First-principles data

cubic MgCuPtAl (space group F-43m, #216); GGA-PBEsol; energy of formation: -0.59 eV/atom
YNi2B2 (space group C2/c); r²SCAN; phonon-limited resistivity at 300 K: 42.7 μΩ cm
hexagonal La2AgCd3 (space group P-6m2, #187), P = 1.5 GPa; GGA-PBEsol; volume: 24.0 Å³/atom
orthorhombic MgZn3S2Te2 (space group Amm2, #38); GGA-PBEsol; transverse speed of sound in a polycrystal: 2.232 km/s; elastic Debye temperature: 257.0 K
cubic MgRuAgSi (space group F-43m, #216); SevenNet-0 (machine-learned potential); energy of formation: -0.10 eV/atom
In2MnZnF6 (space group Fm-3m), -2% biaxial strain in the (110) plane; HSE; net moment: 0.50 μB/atom
SiSSe (space group C2/m), at 2 GPa; PET-OMat-S+D3(BJ) (machine-learned potential) (remark: without LO-TO splitting); top optical phonon: 571 cm-1
tetragonal As2CuO4 (space group P4/ncc, #130); r²SCAN (remark: not the ground state; without LO-TO splitting); top optical phonon: 710 cm-1; vs measured: As2CuO4 (tetragonal trippkeite (schafarzikite type), P42/mbc): highest zone-centre phonon 806.4 cm⁻¹ (295 K, Raman spectroscopy)
rhombohedral CaBi2TiO6 (space group R3, #146), P = 6 GPa; r²SCAN; volume: 13.2 Å³/atom
tetragonal BaYSe2F (space group P4/mmm, #123), (001) biaxial strain, ε = -1%; r²SCAN; static permittivity: 24.5
rhombohedral Pb4SSe2Te (space group R3m, #160), (11-20) biaxial strain, ε = +3%; r2SCAN+SOC; calculated smallest direct gap: 0.519 eV
monoclinic Tl2SnCd2Te4 (space group C2/m, #12); PET-OMAD-S (machine-learned potential); volume: 31.7 Å³/atom